{"formula": "Mg3Sn", "sg": "P63/mmc", "xc": "PET-MAD-S 1.6 (machine-learned potential)", "average volume per atom [Å^3/atom]": 22.3}
{"formula": "alpha-cristobalite SiO2", "xc": "Tersoff (force field)", "average volume per atom [Å^3/atom]": 15.3, "experiment": "volume 14.27 Å³/atom (296 K, diffraction)"}
{"formula": "Ta2NbN3", "sg": "P-6", "case": "Zr substituting for Ta (3-fold site), 25% Zr", "xc": "DFT (PBE)", "unit-cell parameter a [Å]": 5.265, "lattice parameter c [Å]": 2.936, "mean dopant–neighbour distance over the 3 closest atoms [Å]": 2.129, "volumetric strain based on volume per atom [%]": 1.614}
{"formula": "Se2 Zr1", "sg": "P21/c, no. 14", "case": "(100) face, 12.8 Å film", "xc": "DFT-LDA", "remark": "doubtful: it includes the strain energy of another functional's geometry", "specific surface energy [J m⁻²]": 0.61}
{"formula": "Ge1 Hf1 O7 Y2", "sg": "Cm, no. 8", "case": "(010) face, 13.9 Å film", "xc": "HSE06@PBE", "theoretical energy band gap [eV]": 5.31}
{"formula": "Cd1 Cu2 O4 Sn1", "sg": "P312, no. 149", "case": "neutral vacant oxygen site (Va_O) (4-fold site), 24-atom cell", "xc": "DFT (PBEsol)", "maximum displacement of a host atom from its unrelaxed position [Å]": 0.499}
{"formula": "Ge2TiSiN4O2", "sg": "P1", "xc": "DFT (PBEsol)", "unit-cell parameter a [Å]": 5.150, "b-axis lattice constant [Å]": 5.532, "lattice parameter c [Å]": 5.533}
{"formula": "CaF2-type CoSi2", "case": "(111) face, 6.1 Å film", "xc": "WC", "DOS within ~0.2 eV of E_F [states/eV per atom]": 0.555}
{"formula": "Cl4 Zr1", "sg": "P2/c, no. 13", "xc": "HSEsol", "theoretical energy band gap [eV]": 4.80}
{"formula": "bcc Ta", "xc": "r2SCAN meta-GGA", "unit-cell parameter a [Å]": 3.308, "mass per unit volume [g/cc]": 16.60, "average nearest-neighbor distance [Å]": 2.865, "minimum nearest-neighbour distance [Å]": 2.865, "experiment": "a = 3.303 Å (body-centered cubic, 293 K), density 16.6 g/cm³ (cubic)"}
{"formula": "Nb5 V2", "sg": "C2/m, no. 12", "xc": "PET-OMat-S (machine-learned potential)", "isotropic shear modulus μ (Hill approximation) [GPa]": 16.24, "VRH Young's modulus [GPa]": 47.20}
{"formula": "Al1 Co3 Pt2", "sg": "P2/m, no. 10", "case": "substitutional zinc on the platinum site (Zn_Pt) (site 1 of 3), 25% Zn", "xc": "DFT (PBEsol)", "DOS within ~0.4 eV of E_F [states/eV per atom]": 1.167, "spin polarisation in the vicinity of the Fermi level [%]": -64.86, "total spin magnetic moment of the cell [μB]": 9.133, "largest local spin magnetic moment μ_spin [μB]": 1.511}
{"formula": "Ge1 Sb2 Se2 Te2", "sg": "R3m, no. 160", "case": "sheet, 1 layer", "xc": "rev-vdW-DF2", "theoretical energy band gap [eV]": 0.66}
{"formula": "Ge1 N2 Zn1", "sg": "R3m, no. 160", "case": "substitutional silver on the zinc site (Ag_Zn), 14.3% Ag", "xc": "DFT (PBE)", "total spin magnetic moment of the cell [μB]": 0.938, "largest local spin magnetic moment μ_spin [μB]": 0.145}
{"formula": "Ba3 H6 N2 Se12 Sr1", "sg": "P-6, no. 174", "case": "substitutional phosphorus on the selenium site (P_Se) (2-fold site), 1 in 12", "xc": "SCAN", "total spin magnetic moment of the cell [μB]": 1, "largest local spin magnetic moment μ_spin [μB]": 0.440}
{"formula": "ordered Mg0.5Zn0.5O", "sg": "P3m1, no. 156", "xc": "DFT (PBEsol)", "average volume per atom [Å^3/atom]": 11.9}
{"formula": "Si2 Ta1 Ti1", "sg": "Cmmm, no. 65", "case": "(100) face, 3.6 Å film", "xc": "DFT (PBE)", "average nearest-neighbor distance [Å]": 2.549, "vertical distance between the film's topmost and bottommost nuclei [Å]": 1.904, "minimum nearest-neighbour distance [Å]": 2.548}
{"formula": "Lu1 O8 Ta2 Y1", "sg": "P2, no. 3", "xc": "DFT (PBEsol)", "remark": "doubtful: it includes the strain energy of another functional's geometry", "enthalpy of formation [eV/atom]": -3.29}
{"formula": "Co4AlSiO8", "sg": "F-43m", "xc": "DFT (PBE)", "enthalpy of formation [eV/atom]": -1.52}
{"formula": "InGaSeTe", "sg": "Cm", "case": "sheet, 2 layers", "xc": "PBE+D3(BJ)", "average nearest-neighbor distance [Å]": 2.595, "thickness between the outermost atoms [Å]": 14.20, "average spacing between neighboring layers [Å]": 8.563}
{"formula": "C4 Si3 Ta1", "sg": "P3m1, no. 156", "case": "neutral tantalum antisite on the silicon site (Ta_Si) (site 1 of 3), 32-atom cell, from the pure elements", "xc": "DFT (PBE)", "formation energy E_f [eV]": 2.00}
{"formula": "Au3 K3 Sb2", "sg": "R-3m, no. 166", "xc": "DFT (PBEsol)", "average volume per atom [Å^3/atom]": 29.5, "experiment": "volume 29.83 Å³/atom (diffraction)"}
{"formula": "Ba3 O9 Sn1 Ti1 Zr1", "sg": "Amm2, no. 38", "xc": "DFT-LDA", "hole effective mass (harmonic mean over directions) [m_e]": 1.273}
{"formula": "ordered HfTe0.5Se1.5", "sg": "P3m1, no. 156", "xc": "PBE+D3(BJ)", "mass per unit volume [g/cc]": 7.908, "average nearest-neighbor distance [Å]": 2.698, "unit-cell parameter a [Å]": 3.742, "lattice parameter c [Å]": 12.49, "mean separation ⟨d⟩ between selenium and its 3 closest neighbors [Å]": 2.664, "mean separation ⟨d⟩ between tellurium and its 3 closest neighbors [Å]": 2.878}
{"formula": "face-centered cubic Li", "case": "(001) face, 15.1 Å film", "xc": "SCAN", "theoretical energy band gap [eV]": 0.00, "experiment": "bulk Li (phase not stated): band gap 0 eV (a metal, no gap)"}
{"formula": "Na3 P1 Se4", "sg": "P-421c, no. 114", "xc": "MACE-MPA-0+D3(BJ) (machine-learned potential)", "average volume per atom [Å^3/atom]": 23.2}
{"formula": "Mg1 Ni4 S6", "sg": "R-3, no. 148", "case": "(0001) face, 10.7 Å film", "xc": "DFT-LDA", "workfunction [eV]": 5.17}
{"formula": "I1 Li1 O1 Pb1", "sg": "C2/m, no. 12", "case": "neutral vacant iodine site (Va_I), 24-atom cell, from the pure elements", "xc": "DFT (PBE)", "formation energy E_f [eV]": 2.93}
{"formula": "ordered Sn0.5Si0.5O2", "sg": "Cmmm, no. 65", "xc": "DFT (PBE)", "max. Γ phonon freq. (computed cell) [cm-1]": 801.7}
{"formula": "Al1 In1 N1 Sb1", "sg": "P3m1, no. 156", "case": "neutral vacant indium site (Va_In), 36-atom cell, from the pure elements", "xc": "PET-OMAD-S (machine-learned potential)", "formation energy E_f [eV]": 1.08}
{"formula": "Ge1 O6 Sn1 Zn2", "sg": "R3, no. 146", "xc": "rigid-ion Morse (force field)", "average volume per atom [Å^3/atom]": 10.2}
{"formula": "ordered Ge0.2Si0.8C", "sg": "P3m1, no. 156", "case": "neutral vacant carbon site (Va_C) (site 1 of 5), 40-atom cell, from the pure elements", "xc": "DFT (PBE)", "remark": "doubtful: it includes the strain energy of another functional's geometry", "formation energy E_f [eV]": 4.08}